DFT results

With r2SCAN+D4, we obtain for BiOF (R-3m) an atomic volume of 15 Å3/atom. When BiOF (P4/nmm) is measured, the volume is 14.66 Å³/atom (diffraction). Calculations on CaAlSiN₃ (Pc) with DFT (r2SCAN) yield an atomic volume of 12 Å3/atom. Calculations on CsCdBr₃ (Pm-3m) with DFT-PBE yield an atomic volume of 35 Å3/atom. Measurements on CsCdBr3 (Pm-3m) find a volume of 30.28 Å³/atom (diffraction). With DFT (r2SCAN), we obtain for NpRh₂Ge₂ (I4/mmm) an atomic volume of 18 Å3/atom. Calculations on Zr₃VSb₅ (P6₃/mcm) with DFT-PBE yield an atomic volume of 23 Å3/atom. With DFT (r2SCAN), we obtain for Fe₂NiIrPt (Cm) an atomic volume of 13 Å3/atom. Calculations on Ra₃NiO₅ (I4/mcm) with r2SCAN+U yield an atomic volume of 18 Å3/atom. With r2SCAN+U, we obtain for Li₃Fe₅O₁₂ (R3) an atomic volume of 10 Å3/atom. Calculations on half-Heusler MgNiBi with DFT-PBE yield an atomic volume of 21 Å3/atom. With DFT (r2SCAN), we obtain for Na2ICl3 (P63/mmc) an atomic volume of 28 Å3/atom. With DFT (r2SCAN), we obtain for PdZnAs (P-62m) an atomic volume of 17 Å3/atom. Calculations on Cs₃AuC₄ (Pmmm) with hybrid DFT (HSE06) yield an atomic volume of 32 Å3/atom. Calculations on CoTcO₃ (Fddd) with r2SCAN+U yield an atomic volume of 11 Å3/atom. Calculations on tetragonal PbTeO₃ with DFT (r2SCAN) yield an atomic volume of 17 Å3/atom. When PbTeO3 (C2/c) is measured, the volume is 17.46 Å³/atom (295 K, diffraction). With DFT-PBE, we obtain for Dy₂Pd₂Pb (P4/mbm) an atomic volume of 23 Å3/atom. Experimentally, Dy2Pd2Pb (P4/mbm) has a volume of 21.96 Å³/atom (diffraction). Calculations on Li₅In₂Al₃S₁₀ (C222) with r2SCAN+rVV10 yield an atomic volume of 21 Å3/atom.